Simulation summary

## α-quartz SiO2 (P3121)
GGA-PBE results
a-axis length: 5.025 Å
unit cell dimension c: 5.519 Å
mass density: 2.480 g/cm^3
average nearest-neighbor distance: 1.636 Å
expt.: a = 4.913, c = 5.405 Å (diffraction), density = 2.648 g/cm³ (quartz, single crystal, 298 K)

## Sr2NiTeO6 (I4/m), -0.5% uniaxial strain along [001]
r²SCAN results
remark: not the ground state
magnetic moment per atom: 0.20 μB per atom

## NbMoSe2S2 (P3m1), P3m1 order with 10% unlike pairs
r2SCAN+D3(BJ)-ATM+SOC results
density of states within about 0.4 eV of the Fermi energy: 0.368 states/eV per atom

## rhombohedral Sc2Ni2SnTe (R3m), at 6 GPa
GGA-PBEsol results
a-axis length: 4.211 Å
unit cell dimension c: 20.61 Å
mass density: 7.140 g/cm^3
average nearest-neighbor distance: 2.545 Å
shortest Ni–neighbor distance in the first coordination shell: 2.510 Å
longest Ni bond length in the first coordination shell: 2.623 Å

## MgZn3S4 (Pmm2), +2% biaxial strain in the (001) plane
GGA-PBE results
harmonic mean of the directional hole effective masses: 0.468 m0
energy difference ΔE with respect to the unstrained lattice: 3.767 meV atom⁻¹
average in-plane normal stress (+ tensile, − compressive): 1.437 GPa

## monoclinic Si7Ge4Sn3 (Cm), biaxially strained by +3.6% in the (010) plane, cell otherwise fixed
GGA-PBE results
energy difference ΔE with respect to the unstrained lattice: 28.57 meV atom⁻¹
average in-plane normal stress (+ tensile, − compressive): 4.879 GPa

## Mo6Cu7 (R-3m), +1% biaxial strain in the (0001) plane
GGA-PBEsol results
density of states within about 0.4 eV of the Fermi energy: 0.825 states/eV per atom
energy difference ΔE with respect to the unstrained lattice: 3.020 meV atom⁻¹
average in-plane normal stress (+ tensile, − compressive): 3.980 GPa

## monoclinic VTi3Si2Ge2 (Pm)
GGA-PBEsol results
average volume per atom: 14.7 Å³/atom

## monoclinic NaCr3Ni2O8 (Cm)
PBE+U results
magnetic moment per atom: 0.50 μB per atom

## MoSSe (P63mc)
PBE+D3(BJ) results
elastic stiffness c33: 68.02 GPa
elastic stiffness c44: 22.41 GPa
νH: 0.204

## monoclinic MgTiS3 (Cm)
GGA-PBEsol results
enthalpy of formation: -1.29 eV per atom

## rock-salt InN (Fm-3m)
GFN1-xTB (tight binding) results
polycrystalline shear modulus in the Voigt-Reuss-Hill approximation: 71.86 GPa
E_Hill: 180.7 GPa
elastic stiffness c11: 288.4 GPa
elastic stiffness c12: 41.99 GPa
elastic stiffness c44: 49.30 GPa
νH: 0.257

## hexagonal ZrMoN2 (P-6m2), ε = +1% along [1-100], all other strain components zero
GGA-PBE results
average nearest-neighbor distance: 2.204 Å
shortest N–neighbor distance in the first coordination shell: 2.164 Å
longest N bond length in the first coordination shell: 2.574 Å

## simple cubic Sb, at 1 GPa
AM05 results
average volume per atom: 28.5 Å³/atom
expt.: Sb (Pm-3m) at ambient pressure: volume = 31.55 Å³/atom (diffraction)

## Zr5SiN8 (R-3m)
MACE-MPA-0+D3(BJ) (machine-learned potential) results
enthalpy of formation: -1.38 eV per atom

## vacancy-ordered double perovskite Rb2SnCl6
optB88-vdW results
average volume per atom: 29.0 Å³/atom
expt.: volume = 28.94 Å³/atom (diffraction)